{"formula": "tetragonal YSc2InN4", "sg": "P4mm", "case": "(001) biaxial strain, ε = +2.25%", "xc": "DFT (r2SCAN)", "cell volume per atom [Å^3/atom]": 13}
{"formula": "monoclinic RhSi", "sg": "P21/c", "xc": "DFT (r2SCAN)", "cell volume per atom [Å^3/atom]": 13, "expt.": "volume 13.04 Å³/atom (diffraction)"}